DFT results

Ta$_3$WMo$_3$ (R3m, no. 160) / DFT (PBE) (remark: doubtful: it includes the strain energy of another functional's geometry) / energy of formation -0.13 eV/atom
Ti$_3$W$_3$Ir$_2$ (Pmm2, no. 25) / DFT-LDA / density of states within about 0.2 eV of the Fermi level 0.635 states/eV per atom
BC2N (Pmm2) / HSE06 hybrid DFT / theoretical band gap 2.77 eV; vs measured: BC2N (phase not stated): band gap = 2.0 eV
Mo2C (Pbcn), -3% uniaxial strain along [100] / PET-MAD-S 1.6 (machine-learned potential) / volume 12.3 Å³/atom
VPtS2Se2 (C2/m), +1% uniaxial strain along [001] / PBE+D3(BJ) / longest distance from Pt to its first shell of neighbours 2.551 Å / mean transverse strain -0.380 %
HfTa$_2$C$_3$ (C2/m, no. 12) / DFT (PBE) / shortest distance from Hf to its first shell of neighbours 2.285 Å / longest distance from Hf to its first shell of neighbours 2.294 Å
ordered Hg$_{0.5}$Zn$_{0.5}$Se (R3m, no. 160) / DFT (PBE) (remark: doubtful) / elastic constant C44 16.85 GPa / Poisson's ratio (Hill average) 0.336 / longitudinal speed of sound in a polycrystal 3.330 km/s / transverse speed of sound in a polycrystal 1.655 km/s / elastic Debye temperature 184.3 K
D022 TiAl3 (I4/mmm) / PET-OMAD-S (machine-learned potential) / volume 15.6 Å³/atom
PbHgSeTe (R3m, no. 160) / DFT (PBEsol) / energy of formation -0.23 eV/atom
CsScBr2Cl (P4/mmm) / RPBE / density of states within about 0.2 eV of the Fermi level 0.774 states/eV per atom
W$_2$Mo (Fmmm, no. 69), under uniaxial strain of -0.75% in the [010] direction / r2SCAN meta-GGA / longest distance from W to its first shell of neighbours 2.754 Å / mean transverse strain 0.209 %
Hg2SeTe (R3m), at 6 GPa / DFT (PBEsol) / change in volume -9.641 %
W$_3$MoGe$_3$Si$_5$ (P4mm, no. 99), under biaxial strain of +1.2% in the (001) plane / DFT (PBEsol) / volume 14.2 Å³/atom
ScAlO$_3$ (Cm, no. 8) / GW (G0W0@PBE) / theoretical band gap 6.65 eV
Nb$_4$CN$_3$ (Cmm2, no. 35) / DFT-LDA / density of states within about 0.4 eV of the Fermi level 0.340 states/eV per atom
LiTaO$_3$ (Pm$\bar{3}$m, no. 221) / DFT (PBE) / volume 12.2 Å³/atom; vs measured: LiTaO3 (R3c): volume = 10.57 Å³/atom (293 K, diffraction)
KBe2BO3F2 (R32) / r2SCAN+D3(BJ) / energy of formation -3.02 eV/atom
Rb$_8$GaNbO$_8$ (P$\bar{1}$, no. 2), using the K$_8$GaNbO$_8$ cell parameters / DFT (PBE) / mean distance to the nearest neighbour 2.265 Å / mean distance from the Rb site to its 4 nearest neighbours 2.734 Å
ZrSi5C6 (P3m1) / GFN1-xTB (tight binding) / volume 12.2 Å³/atom
ordered Sn$_{0.5}$Si$_{0.5}$Se$_2$ (C2, no. 5) / AM05 / theoretical band gap 0.93 eV
Nb4NiSi (P4/mcc) / DFT (PBE) / lattice constant a 6.251 Å / lattice constant c 4.972 Å
CoCuIn2 (P4/mmm) / DFT-LDA (remark: not the ground state) / net moment 0.13 μB/atom
ordered Hf$_{0.5}$Zr$_{0.5}$N (Pmmn, no. 59) / PBE+rVV10L / density of states within about 0.2 eV of the Fermi level 0.265 states/eV per atom
SnReTe$_4$ (P$\bar{6}$m2, no. 187) / vdW-DF-cx (remark: doubtful: it includes the strain energy of another functional's geometry) / energy of formation 0.19 eV/atom